Computed values

Task: estimate the MACE-MPA-0 (machine-learned potential) result for GaAlSe3 (space group Cc).
Answer: atomic volume 26 Å³/atom

Task: estimate the DFT (PBE) result for the (11-20) surface plane of CuPt-ordered InGaSb2 (9.1-Å-thick slab).
Answer: electron affinity (EA) 3.9 eV

Task: estimate the DFT (PBEsol) result for the (100) surface plane of GeSi5 (space group Imm2) (5.8 Å layer with hydrogen surface passivation).
Answer: electron affinity (EA) 3.4 eV

Q: What does WC give for the (10-10) surface plane of mercury telluride (HgTe) (space group P3_221) (9.6-Å-thick slab)?
A: The ionization energy is 4.6 eV.
Measurements on HgTe (F-43m) find an ionisation energy of 5.5 eV (photoelectric threshold).

Q: What does DFT (PBEsol) give for the (10-10) surface plane of YGaPb (space group P-62m) (19.9-Å-thick slab)?
A: The average distance from each atom to its closest neighbor is 2.846 Å, the distance between the top and bottom atomic planes of the slab is 17.84 Å and the minimum interatomic distance is 2.769 Å.

Task: estimate the DFT (LDA) result for Ge4SSeTe2 (space group Pm) (remark: doubtful).
Answer: mh* (harmonic average over directions) 0.402 m_e

Task: estimate the DFT (r2SCAN) result for a neutral In-on-P antisite (site 1 of 5) in In4GaP5 (space group Cm) (30-atom cell).
Answer: theoretical electronic gap between occupied and empty levels 0.000 eV

Task: estimate the PBEsol+D3(BJ) result for the (110) surface plane of sphalerite-type cadmium telluride (9.4-Å-thick slab).
Answer: ionization energy 5.4 eV
When it is measured, the ionisation energy is 5.78 eV ((110) face).

Task: estimate the SevenNet-0 (machine-learned potential) result for AlInP2 (space group P-4m2).
Answer: GH 30.94 GPa, Young's modulus E in the Hill approximation 81.08 GPa, alloy formation enthalpy from the F-43m parent compounds AlP and InP 8.983 meV atom⁻¹, Hill-averaged Poisson ratio 0.310, polycrystalline longitudinal elastic wave velocity vl 5.582 km s⁻¹ and aggregate shear-wave velocity VS 2.929 km s⁻¹

Task: estimate the rSCAN result for the (001) surface plane of nickel (Ni) (space group Fm-3m) (10.4-Å-thick slab).
Answer: work function φ 5.1 eV
Measurements on it find a work function of 5.22 eV ((001) face).

Task: estimate the MACE-MPA-0 (machine-learned potential) result for the (110) surface plane of Fe3Sn (space group Fm-3m) (4.2-Å-thick slab).
Answer: surface energy 1.2 J/m^2

Task: estimate the DFT (LDA) result for the (001) surface plane of diamond cubic silicon (12.3 Å layer with hydrogen surface passivation).
Answer: theoretical bandgap energy 1.0 eV
In the lab, bulk Si (diamond cubic, Fd-3m) shows a band gap of 1.1 eV.

Task: estimate the DFT (PBE) result for the (11-20) surface plane of WC-type niobium nitride (8.9-Å-thick slab).
Answer: work function φ 4.1 eV
In experiments on NbN (phase not stated), the work function is 3.92 eV.

Task: estimate the DFT (r2SCAN) result for a neutral C antisite on the Si site (C_Si) (site 2 of 6) in GeSi6C6Sn (space group Cm) (42 atoms per supercell, pure elements as reference).
Answer: ΔEf 3.0 eV

Q: What does DFT (PBE) give for InGa4Sb5 (space group Cm)?
A: The a-axis length is 7.717 Å, the lattice parameter b is 4.455 Å and the c is 18.39 Å.

Task: estimate the DFT (PBEsol) result for the (110) surface plane of rock salt scandium phosphide (9.3-Å-thick slab).
Answer: density of electronic states g(E) within roughly 0.2 eV on either side of the Fermi level 0.334 states/eV per atom